DFT results

When MnB2O4 [I-4] is calculated with r2SCAN+U, the volume per atom is 8.7 Å³ per atom. When MoCo$_2$B$_4$ [Immm] is calculated with r²SCAN, the volume per atom is 8.1 Å³ per atom. In experiments on it, the volume is 8.34 Å³/atom (diffraction). We ran the Hubbard-I limit (on PBEsol, with multiplets scaled to measurement) on LaSmSb [P4/nmm] and found that its unoccupied 4f state energy measured from the Fermi energy is 0.62 eV and its valency of the lanthanide ion within Hubbard-I is 3. We ran DD-RSH-CAM with spin-orbit coupling on NaCaGaN$_2$ [P2/m] and found that its calculated band gap E$_g$ is 1.98 eV. We ran r²SCAN on KBaFe$_4$O$_8$ [R3] and found that its largest atom-resolved magnetic moment is 3.51 μB, its volume magnetization μ$_{0M}$ is 0.04 T, its magnitude of the spin polarization at the Fermi level is 22 % and its energy of the lowest non-ferromagnetic order relative to the ferromagnetic state is -307 meV per magnetic atom. We ran r²SCAN on Cl$_4$O$_3$ [P$\bar{1}$] and found that its formation enthalpy is 0.10 eV atom⁻¹. We ran r2SCAN+U on Na$_2$TlCrO$_4$ [I$\bar{4}$2m] and found that its largest atom-resolved magnetic moment is 0.81 μB, its volume magnetization μ$_{0M}$ is 0.00 T and its energy of the lowest non-ferromagnetic order relative to the ferromagnetic state is -2 meV per magnetic atom. When Mn2TaSn [Fm-3m] is calculated with r²SCAN, the volume per atom is 16.2 Å³ per atom.